Computed values

When Pb1 Pt1 Sr1 in #194 is calculated with MACE-MPA-0 (machine-learned potential), the Debye temperature from elastic constants is 159.8 K.
When C18H16S2 in #14 (at p = 3 GPa) is calculated with r2SCAN+D3(BJ), the atomic volume is 8 Å3/atom. As measured, C18H16S2 (P21/c) at ambient pressure has a volume of 10.58 Å³/atom (300 K, diffraction).
When calcium metavanadate (CaV2O6) in #162 is calculated with CHGNet 0.3.0 (machine-learned potential), the minimum optical phonon frequency ω_min at the Γ point (imaginary modes negative) is -195.0 cm^-1.
When ordered Zn0.75Cd0.25SiAs1.5Sb0.5 in #1 is calculated with r2SCAN meta-GGA, the theoretical density is 4.906 g/cm³, the mean nearest-neighbour (NN) spacing is 2.427 angstrom, the length of lattice vector a is 6.916 angstrom, the lattice parameter b is 6.973 angstrom, the lattice parameter c is 8.201 angstrom and the mean bond length between the Si site and its 4 nearest neighbours is 2.427 angstrom.
We ran r2SCAN+rVV10 on Nb1 S1 Se5 Sn2 in #156 (at p = 1.5 GPa) and found that its N(E) within ~0.2 eV of E_F is 0.261 states/eV per atom.
We ran r2SCAN meta-GGA on F4 Tl2 V1 in #139 (-3% biaxial strain in (110), no Poisson relaxation) and found that its N(E) within ~0.2 eV of E_F is 0.137 states/eV per atom, its spin polarization near the Fermi level is 76.18 %, its maximum spin magnetic moment on a single atom is 2.635 Bohr magnetons, its elastic strain energy is 14.25 meV per atom and its avg. in-plane stress (+ = tension) is -4.321 GPa.
When Zr3CrN4 in R-3m is calculated with SevenNet-0 (machine-learned potential), the atomic volume is 11 Å3/atom.
When C22H12O4 in #2 is calculated with r2SCAN+rVV10, the atomic volume is 10 Å3/atom.
We ran HSE06 hybrid DFT on Fe4STe3 in P4mm (+3% biaxial strain in the (001) plane) and found that its maximum spin magnetic moment on a single atom is 3.022 Bohr magnetons.
When Al5 As3 Ga2 P4 in #160 (biaxial ε_∥ = +1.5%, (10-10) plane) is calculated with PET-OMAD-S (machine-learned potential), the atomic volume is 22 Å3/atom.
We ran DFT (PBEsol) on BeMg4Se3Te2 in Imm2 and found that its atomic volume is 27 Å3/atom.
We ran PET-MAD-S 1.6 (machine-learned potential) on Cd3 Ga3 Pd1 Sn2 in #189 and found that its isotropic shear modulus μ (Hill approximation) is 4.06 GPa, its Hill-averaged Young's modulus is 11.91 GPa, its elastic stiffness coefficient c11 is 63.06 GPa, its elastic stiffness coefficient c12 is 61.94 GPa, its elastic stiffness coefficient c13 is 54.18 GPa and its elastic stiffness coefficient c33 is 78.63 GPa.